{"compound": "Al3Ga4P6As", "space_group": "No. 160", "method": "r2SCAN", "cell volume per atom [Å³ per atom]": 20.7}
{"compound": "ScO2", "space_group": "No. 12", "system": "-2.4% (001) biaxial strain", "method": "HSE06", "cell volume per atom [Å³ per atom]": 10.2}
{"compound": "C4H8N2O2Se", "space_group": "No. 2", "system": "uniaxial strain ∥ [010]: -3%", "method": "rVV10", "cell volume per atom [Å³ per atom]": 9.5}
{"compound": "wurtzite AlP", "system": "-2.25% (0001) biaxial strain", "method": "LDA", "cell volume per atom [Å³ per atom]": 19.5}
{"compound": "YMn2P2", "space_group": "No. 139", "method": "MACE-MPA-0 (machine-learned potential)", "cell volume per atom [Å³ per atom]": 14.3}
{"compound": "pyrite-type PbO2", "space_group": "Pa-3", "experiment": "PbO2 (P42/mnm): volume = 13.87 Å³/atom (diffraction)", "method": "PBEsol", "cell volume per atom [Å³ per atom]": 12.8}
{"compound": "In2Se", "space_group": "P-3m1", "method": "optPBE-vdW", "cell volume per atom [Å³ per atom]": 30.3}
{"compound": "LaCu3O4", "space_group": "Pm-3n", "system": "at 12 GPa", "method": "r²SCAN+D3(BJ)-ATM", "cell volume per atom [Å³ per atom]": 11.0}
{"compound": "CsKP3", "space_group": "Fmmm", "method": "r2SCAN", "cell volume per atom [Å³ per atom]": 32.7}
{"compound": "B6As5Sb", "space_group": "No. 8", "system": "+2% (001) biaxial strain", "method": "CHGNet 0.3.0 (machine-learned potential)", "cell volume per atom [Å³ per atom]": 15.1}
{"compound": "Ag2ScAlS2Te2", "space_group": "No. 5", "method": "PET-MAD-S 1.6 (machine-learned potential)", "cell volume per atom [Å³ per atom]": 27.1}
{"compound": "Li2MnBr5", "space_group": "No. 8", "method": "MACE-MPA-0 (machine-learned potential)", "cell volume per atom [Å³ per atom]": 31.5}
{"compound": "SnGe2SeTe2", "space_group": "Cm", "system": "+1.5% uniaxial strain along [010]", "method": "PET-OMAD-S (machine-learned potential)", "cell volume per atom [Å³ per atom]": 26.3}
{"compound": "YCrGa5", "space_group": "P4/mmm", "system": "spins alternating (100) planes", "method": "PBEsol", "cell volume per atom [Å³ per atom]": 17.6}
{"compound": "TiS", "space_group": "No. 187", "experiment": "TiS (R-3m): volume = 14.86 Å³/atom (diffraction)", "method": "LDA", "cell volume per atom [Å³ per atom]": 14.0}
{"compound": "La2PdCuO6", "space_group": "R-3", "system": "+2% biaxial strain in the (0001) plane", "method": "r2SCAN", "cell volume per atom [Å³ per atom]": 12.4}
{"compound": "Rb2ScSbS4", "space_group": "P2/m", "method": "PBEsol", "cell volume per atom [Å³ per atom]": 25.2}
{"compound": "Fe3Al", "space_group": "Fm-3m", "method": "HISS", "remark": "doubtful: the cells may be in different spin or electronic states, so their differences needn't come from the stated change", "cell volume per atom [Å³ per atom]": 12.8}
{"compound": "HfMo4N4", "space_group": "I4/m", "method": "PET-OMat-S (machine-learned potential)", "cell volume per atom [Å³ per atom]": 11.1}
{"compound": "AgAu3O4", "space_group": "P-1", "system": "P-1 order with 46% unlike pairs", "method": "SevenNet-0 (machine-learned potential)", "cell volume per atom [Å³ per atom]": 16.8}
{"compound": "Sc4As3S", "space_group": "No. 65", "method": "HSE06", "cell volume per atom [Å³ per atom]": 19.7}
{"compound": "Ti3SbO2", "space_group": "No. 164", "system": "under 3 GPa", "method": "HISS", "cell volume per atom [Å³ per atom]": 12.3}
{"compound": "HgCu5", "space_group": "No. 189", "method": "PET-MAD-S 1.6 (machine-learned potential)", "cell volume per atom [Å³ per atom]": 13.1}
{"compound": "HfRh5", "space_group": "Cmmm", "system": "-0.5% biaxial strain in the (001) plane", "method": "HSE06", "cell volume per atom [Å³ per atom]": 14.4}
{"compound": "NpIn3", "space_group": "No. 221", "method": "SevenNet-l3i5 (machine-learned potential)", "cell volume per atom [Å³ per atom]": 25.0}
{"compound": "CsMgP", "space_group": "No. 129", "method": "MACE-MPA-0 (machine-learned potential)", "cell volume per atom [Å³ per atom]": 30.0}
{"compound": "ZnS", "space_group": "No. 156", "system": "under 2 GPa", "experiment": "ZnS (P63mc) at ambient pressure: volume = 19.81 Å³/atom (diffraction)", "method": "r²SCAN+D3(BJ)-ATM", "cell volume per atom [Å³ per atom]": 18.9}
{"compound": "Ca3In2O6", "space_group": "No. 139", "system": "under 12 GPa", "method": "r²SCAN+D4", "cell volume per atom [Å³ per atom]": 13.2}
{"compound": "GaAl4As4Sb", "space_group": "No. 119", "method": "PET-OMat-S (machine-learned potential)", "cell volume per atom [Å³ per atom]": 24.9}
{"compound": "TiB", "space_group": "No. 62", "system": "uniaxial strain ∥ [100]: +4.5%", "experiment": "unstrained TiB (Pnma): volume = 10.67 Å³/atom (diffraction)", "method": "BEEF-vdW", "cell volume per atom [Å³ per atom]": 10.9}
{"compound": "Ba2TlPCl2", "space_group": "No. 187", "method": "MS2", "cell volume per atom [Å³ per atom]": 34.7}
{"compound": "FeSi5", "space_group": "I4/mcm", "method": "MS-PBEl", "cell volume per atom [Å³ per atom]": 12.9}